Simulation summary

Q: What does HSE06 give for a (100)-oriented surface of orthorhombic Zr2Zn3 in #43 (4.6 Å thick)?
A: The work function is 4.11 eV.

Q: What does r²SCAN give for the (001) surface of Ba2PN3 in P-1 (12.5 Å film)?
A: The E_surf is 0.86 J m-2.

In the lab, Al0.40Ga0.60As (alloy, F-43m) shows a band gap of 1.92 eV (film, 296 K, band-edge photoluminescence peak energy, composition by AES).
Q: What does r²SCAN give for a Ge atom occupying a Ga lattice site (Ge_Ga) (site 2 of 2) in tetragonal Ga3Al2As5 in #119 (1-in-9 replacement)?
A: The calculated largest gap near E_F is 1.173 eV and the calculated E_LUMO − E_HOMO is 0.000 eV.

Q: What does r²SCAN+rVV10 give for a neutral N vacancy in TiCrN in P4/nmm (24-atom cell)?
A: The average DOS within approximately ±0.4 eV of the Fermi level is 0.520 states/eV per atom.

Q: What does PET-OMAD-S (machine-learned potential) give for the (010) surface of Ti2TaAl3 in Cmmm (11.9 Å film)?
A: The E_surf is 1.73 J m-2.

Task: estimate the HISS result for the (11-20) surface of SrCaNiZn in R3m (6.3 Å film) (remark: doubtful: it includes the strain energy of another functional's geometry).
Answer: E_surf 0.68 J m-2

Task: estimate the HSE06 result for monoclinic LiAgLu2Te4 in #10.
Answer: ρ 7.223 g/cc, average nearest-neighbor distance 3.029 angstrom, average distance from Li to its 6 nearest neighbors 3.027 angstrom and average distance from Ag to its 6 nearest neighbors 3.047 angstrom

Q: What does GGA-PBEsol give for tetragonal Hf3Pd5 in #123?
A: The incompressibility is 177 GPa.

Q: What does r²SCAN give for a Sr atom occupying a Cs lattice site (Sr_Cs) (next to 1 Bi, 4 Cs, 3 Rb and 3 Sb) in hexagonal Cs4Rb2SbBi in #187 (1-in-16 replacement)?
A: The cell parameter a is 6.494 angstrom, the c lattice constant is 11.87 angstrom, the doped-site bond distance d_avg, averaged over the 11 nearest neighbours is 4.068 angstrom and the per-atom volume change ΔV/V_0 is -0.946 %.

Q: What does r²SCAN give for orthorhombic Cd4SSe3 in #31?
A: The cell parameter a is 8.590 angstrom, the unit-cell edge length b is 7.439 angstrom and the c lattice constant is 6.999 angstrom.

Task: estimate the r²SCAN+D3(BJ) result for a (110)-oriented surface of orthorhombic CaPtP in #26 (11.5 Å thick).
Answer: electron affinity (EA) 3.47 eV

Q: What does GGA-PBEsol give for a (11-20)-oriented surface of trigonal CsGeSbBr6 in #149 (10.8 Å thick)?
A: The E_surf is 0.13 J m-2.

Task: estimate the GGA-PBEsol result for a Cu atom occupying a Ni lattice site (Cu_Ni) in tetragonal Ni2GaO4 in #141 (1-in-8 replacement) (remark: doubtful).
Answer: average DOS within approximately ±0.4 eV of the Fermi level 0.484 states/eV per atom, DOS spin polarization near E_F 84.23 %, total spin magnetic moment of the cell 9 μB and largest local magnetic moment (spin contribution) 1.205 μB

Task: estimate the r²SCAN result for a Mg atom occupying an Ag lattice site (Mg_Ag) (site 5 of 5) in tetragonal Ag4Cu in #123 (doped with 12.5% magnesium).
Answer: doped-site bond distance d_avg, averaged over the 12 nearest neighbours 2.837 angstrom and per-atom volume change ΔV/V_0 0.897 %

Task: estimate the HSE06 result for the (100) surface of WTi2VO8 in Cmmm (9.8 Å film) (remark: not the ground state).
Answer: electron affinity (EA) 4.89 eV

Q: What does r²SCAN give for a S atom occupying an As lattice site (S_As) in orthorhombic In3Al3P2As4 in #21 (doped with 12.5% sulfur)?
A: The cell parameter a is 5.862 angstrom, the unit-cell edge length b is 17.23 angstrom, the c lattice constant is 5.832 angstrom, the doped-site bond distance d_avg, averaged over the 4 nearest neighbours is 2.548 angstrom and the per-atom volume change ΔV/V_0 is -0.136 %.

Task: estimate the HISS result for PdF5 in C2/c.
Answer: average DOS within approximately ±0.4 eV of the Fermi level 0.411 states/eV per atom

Q: What does SevenNet-0 (machine-learned potential) give for a neutral Si vacancy (site 2 of 3) in Ca2Rh3AlSi4 in P-4m2 (30-atom cell, from the pure elements)?
A: The formation energy is 1.70 eV.

Q: What does GGA-PBEsol give for monoclinic Ba3SrAu4Sn2 in #5?
A: The average DOS within approximately ±0.4 eV of the Fermi level is 0.422 states/eV per atom and the alloy formation enthalpy from the Immm parent compounds Ba2Au2Sn and Sr2Au2Sn is 5.397 meV per atom.

Q: What does HSE06 give for an Al atom occupying a Ga lattice site (Al_Ga) in rhombohedral Sc4Rh2Ga in #166 (1-in-4 replacement)?
A: The average DOS within approximately ±0.4 eV of the Fermi level is 0.426 states/eV per atom.

Task: estimate the r²SCAN result for a Ga atom occupying a Co lattice site (Ga_Co) (6-fold site) in cubic Ti4Co7Ge6 in #229 (1-in-14 replacement).
Answer: cell parameter a 7.662 angstrom, doped-site bond distance d_avg, averaged over the 6 nearest neighbours 2.507 angstrom and per-atom volume change ΔV/V_0 2.844 %

Task: estimate the r²SCAN+SOC result for rhombohedral Au5Sn in #155.
Answer: average DOS within approximately ±0.4 eV of the Fermi level 0.283 states/eV per atom

Task: estimate the r²SCAN result for a Bi atom occupying a Ta lattice site (Bi_Ta) in orthorhombic LaTaO4 (1-in-4 replacement) (remark: doubtful: two programs disagree under PBEsol).
Answer: substitutional energy 8.41 eV

Task: estimate the HSE03 result for a Ni atom occupying a Rh lattice site (Ni_Rh) in rhombohedral Hf2RhAl3 in #166 (1-in-4 replacement).
Answer: average DOS within approximately ±0.4 eV of the Fermi level 0.586 states/eV per atom

Task: estimate the LDA result for a (11-20)-oriented surface of rhombohedral Ga4AlPSb4 in #160 (6.4 Å thick).
Answer: calculated minimum direct band gap 0.336 eV

Q: What does HSE06 give for a (0001)-oriented surface of rhombohedral Ta2W3Mo2 in #166 (12.9 Å thick)?
A: The average DOS within approximately ±0.2 eV of the Fermi level is 0.602 states/eV per atom.

Q: What does DSH give for a neutral S vacancy in Na6S2O9 in I4/mmm (34-atom cell)?
A: The calculated largest gap near E_F is 5.781 eV, the calculated E_LUMO − E_HOMO is 5.781 eV, the total spin magnetic moment of the cell is 6 μB and the largest local magnetic moment (spin contribution) is 1.401 μB.

Q: What does DD-RSH-CAM give for a neutral In vacancy (V_In) in tetragonal FrInO2 in #122 (32-atom simulation cell) (remark: doubtful: the k-mesh, or the interpolation on it, may be too coarse)?
A: The calculated E_LUMO − E_HOMO is 1.018 eV.

Task: estimate the GGA-PBEsol result for a neutral Sr vacancy in SrIrSi in P4/nmm (24-atom cell, from the pure elements).
Answer: formation energy 2.50 eV

In experiments on undoped InSe (R3m), the band gap is 1.22 eV (modulated reflectance at room temperature).
Task: estimate the DD-r²SCANH result for a vanadium atom occupying a Se lattice site (site 1 of 2) in gamma-InSe in #160 (1-in-14 replacement) (remark: doubtful: the k-mesh, or the interpolation on it, may be too coarse).
Answer: calculated largest gap near E_F 1.115 eV and calculated E_LUMO − E_HOMO 1.115 eV

Task: estimate the HSE06 result for a (11-20)-oriented surface of trigonal In2GeSTe2 in #156 (4.1 Å thick).
Answer: electron affinity (EA) 4.05 eV

Task: estimate the optPBE-vdW result for a neutral Ba vacancy (V_Ba) (site 1 of 4) in triclinic Ba8SrPt4 in #2 (26-atom simulation cell).
Answer: average DOS within approximately ±0.4 eV of the Fermi level 0.732 states/eV per atom